Calculated properties

[MACE-MPA-0 (machine-learned potential)] Al5TaTi4 [P4/mmm, No. 123], -0.8% biaxial strain in the (001) plane: mean atomic volume = 16.2 A^3/atom
[r2SCAN meta-GGA] AlCsTe2 [Ama2, No. 40]: mean atomic volume = 46.4 A^3/atom
[SevenNet-l3i5 (machine-learned potential)] PbGaCa [P6_3/mmc, No. 194]: mean atomic volume = 27.4 A^3/atom
[revM06] chalcopyrite AlCuS2: mean atomic volume = 18.8 A^3/atom [lab value: volume 18.38 Å³/atom (diffraction)]
[r2SCAN meta-GGA] Ca3V2O8 [C2/m], -1.5% uniaxial strain along [010]: mean atomic volume = 12.9 A^3/atom
[r2SCAN meta-GGA] PbCsSb [P6_3mc, No. 186]: mean atomic volume = 43.9 A^3/atom
[PET-OMat-S (machine-learned potential)] AgCo4W3 [P3m1, No. 156]: mean atomic volume = 13.9 A^3/atom
[r2SCAN+rVV10] W4HfSe5Te5 [P3m1, No. 156]: mean atomic volume = 24.0 A^3/atom
[DFT (PBEsol)] Mn3Ta2Ge [R-3m, No. 166], spins 120° order: mean atomic volume = 13.3 A^3/atom
[rVV10] C8H20AsLiO4 [C2/c], at 3 GPa: mean atomic volume = 7.6 A^3/atom
[HSE06+D3] InSb3S2Te4 [Pm, No. 6], -1% biaxial strain in the (001) plane: mean atomic volume = 30.0 A^3/atom
[PET-OMAD-S+D3(BJ) (machine-learned potential)] In3Ga3NP4As [P1], +0.75% biaxial strain in the (010) plane: mean atomic volume = 20.8 A^3/atom